Simulation summary

NaGa4 [No. 139] by vdW-DF => V/N 23.0 A^3/atom [observed: volume = 19.96 Å³/atom (diffraction)]
isokite (CaMgPO4F), strained +3.38% in shear between [100] and [010] by r²SCAN => calculated band-gap energy 6.61 eV
Rb2AgBiCl6 [No. 225], in the Cs2AgBiCl6 lattice by GGA-PBEsol => harmonic mean of the directional hole effective masses 0.391 mₑ
ordered Rb0.25K0.5Na0.25Cl [No. 10] by r²SCAN => static dielectric constant κ 7.0
Cs2SeF2Cl4 [No. 139] by r²SCAN => V/N 29.1 A^3/atom
Cd2ZrO4 [Imma] by LDA => heat of formation -2.31 eV/atom
Na3InP2 [No. 72], -2% (001) biaxial strain by WC => strain energy 2.179 meV per atom, mean in-plane stress (negative in compression) -0.710 GPa
CSi3Ge4 [No. 156] by GGA-PBEsol => calculated band-gap energy 0.00 eV
antiperovskite Sr3SnO [Pm-3m], +0.8% uniaxial strain along [001] by HSE12 => calculated band-gap energy 0.35 eV
V3Mo5 [No. 123], -0.5% (001) biaxial strain by SevenNet-0 (machine-learned potential) (remark: without LO-TO splitting) => maximum zone-center phonon frequency (no LO-TO splitting) 222 1/cm
Ba2AuN [No. 166] by PET-MAD-S 1.6 (machine-learned potential) (remark: without LO-TO splitting) => maximum zone-center phonon frequency (no LO-TO splitting) 329 1/cm
Cu3InGa2Te6 [No. 8] by GGA-PBEsol => average distance between Ga and its 4 nearest neighbours 2.676 Å, average distance between In and its 4 nearest neighbours 2.834 Å